DFT results

| crystal | space group | case | theory | remark | calculated minimum direct band gap [eV] | measured |
|---|---|---|---|---|---|---|
| trigonal GST147 | - | biaxially strained by +1% in the (0001) plane | HSE06@PBE | doubtful: the step to a band edge, which was taken from another method's bands, may not hold here | 0.256 | - |
| SnGe4Si7 | Cm | - | HSE06@PBE | - | 0.989 | - |
| B3Al2P3As2 | Imm2 | - | HSE | - | 0.906 | - |
| ordered Hf0.5Ti0.5S2 | P2_1/m | - | GGA-PBEsol | - | 0.598 | - |
| BePdF6 | R-3 | - | GW (G0W0 from PBE) | - | 3.735 | - |
| AlSb | F-43m | +1.2% biaxial strain in the (111) plane | HSE06@PBE | - | 1.937 | unstrained AlSb (F-43m): smallest direct gap 2.27 eV (300 K) |
| InGa3Al2N6 | Cm | -2% biaxial strain in the (001) plane | r²SCAN | - | 2.126 | - |
| Os4GeSi3 | R3 | +1.5% biaxial strain in the (11-20) plane | DFT-LDA | - | 0.438 | - |
| ordered Cd2P3I0.5Cl0.5 | C2 | biaxially strained by -1.6% in the (010) plane | PBE0@PBE | - | 2.923 | - |
| rhombohedral barium titanium oxide | R3m | - | GW (G0W0 from LDA) | - | 4.558 | BaTiO3 (tetragonal, P4mm): smallest direct gap 3.13 eV (single crystal, 298 K, from k^2 extrapolation, optical absorption edge) |
| Zn2BVO6 | R3 | - | rev-vdW-DF2 | - | 2.628 | - |
| germanium(II) sulfide | - | two-dimensional crystal, in-plane strain: +1%, biaxial | GGA-PBE | - | 1.949 | - |
| HfZr2TiO8 | I-42m | - | HSE | - | 5.246 | - |
| Ta3VSe10 | Amm2 | - | WC | - | 0.294 | - |
| TaNb2AsO10 | Pm | -2% uniaxial strain along [010] | HSE | - | 2.256 | - |
| ordered Hf0.5Zr0.5I4 | P2 | - | HSE | - | 2.699 | - |
| strontium aluminum niobate | P4/mmm | - | GGA-PBE | - | 1.112 | - |
| gray selenium (Se) | - | biaxially strained by +1.6% in the (0001) plane | HSE06@PBE | - | 1.282 | unstrained Se (P3221): smallest direct gap 1.95 eV (at an unstated temperature) |
| CsKTe | F-43m | lattice parameters set to CsKSe values | GW (G0W0 from PBE) | - | 4.215 | - |
| Mg2ZnO3 | P-3m1 | under biaxial strain of +2.4% in the (0001) plane, other dimensions fixed | r²SCAN | - | 3.490 | - |
| zinc-blende magnesium sulphide | - | -0.75% [111] uniaxial strain | HSE06@PBE | - | 4.439 | - |
| Pb2HfSnO6 | P4/mmm | - | GGA-PBE | - | 2.525 | - |
| InAlSb2 | P-4m2 | at 2 GPa | GW (G0W0 from LDA) | - | 1.574 | - |
| HgBiSeS2 | - | two-dimensional crystal | GGA-PBE | - | 1.003 | - |